DFT results

Formula & Symmetry & Case & Functional & Remark & Result & measured \\
\hline
CsKNa$_2$S$_2$ & P4mm, No. 99 & - & DFT (PBEsol) & - & static relative permittivity 10.3 & - \\
CaSiTeO$_6$ & P$\bar{6}$c2, No. 188 & +1.5% strain applied along the [0001] axis & DFT (PBEsol) & without LO-TO splitting & highest phonon wavenumber at q = 0 (without LO–TO splitting) 799 cm-1 & - \\
MgZn$_3$SSe$_3$ & P3m1, No. 156 & - & HSE06 hybrid DFT & - & computed E$_g$ 2.74 eV & - \\
NiAgPb4 & #123 & - & DFT (PBEsol) & - & volume 25.1 Å³/atom & - \\
Mg5Zn & R32 & - & PET-MAD-S 1.6 (machine-learned potential) & - & volume 20.8 Å³/atom & - \\
HfNbV$_4$ & F$\bar{4}$3m, No. 216 & - & r2SCAN meta-GGA & - & lowest zone-center optical phonon frequency (negative if imaginary) 110.0 cm-1 & - \\
Hf$_3$ZrCN$_2$ & I4mm, No. 107 & - & r2SCAN+rVV10 & - & density of electronic states g(E) within roughly 0.2 eV on either side of the Fermi level 0.466 states/eV per atom & - \\
PtPdAgGa & P4mm, No. 99 & at the lattice parameters of PtPdAgAl & M06-SX & - & computed E$_g$ 0.00 eV & - \\
Fe$_3$Ga & Immm, No. 71 & +2% strain applied along the [010] axis & HSE06 hybrid DFT & - & volume 13.0 Å³/atom & unstrained Fe3Ga (Pm-3m): volume 12.45 Å³/atom (diffraction) \\
MgZn3Se2Te2 & C2 & - & LDA+U & doubtful: it includes the strain energy of another functional's geometry & ΔH$_{mix}$ relative to Zn$_2$SeTe (I$\bar{4}$2d) and Mg$_2$SeTe (I$\bar{4}$2d) 11.28 meV per atom & - \\
Nb2TiMo & C2/m & - & PET-MAD-S 1.6 (machine-learned potential) & - & bulk modulus B$_0$ 133 GPa & - \\
Pb$_2$ScNbO$_6$ & P4/mmm, No. 123 & - & BEEF-vdW & - & volume 13.9 Å³/atom & - \\
Hf$_7$Ir & I4/mmm, No. 139 & - & DFT-LDA & - & density of electronic states g(E) within roughly 0.2 eV on either side of the Fermi level 1.271 states/eV per atom & - \\
CsYTl2I6 & R3 & - & G0W0+BSE & - & binding energy E$_b$ of the lowest-energy direct exciton 0.754 eV; first bright exciton energy E$_X$ 4.289 eV; index of refraction at 589 nm (excitons included) 2.056 & - \\
MgHg$_2$ZnSe$_4$ & R3m, No. 160 & +0.8% strain applied along the [0001] axis & SevenNet-0 (machine-learned potential) & - & lowest zone-center optical phonon frequency (negative if imaginary) 22.26 cm-1 & - \\
Ti$_2$SiN & R3m, No. 160 & - & HSE06 hybrid DFT & - & computed E$_g$ 0.00 eV & - \\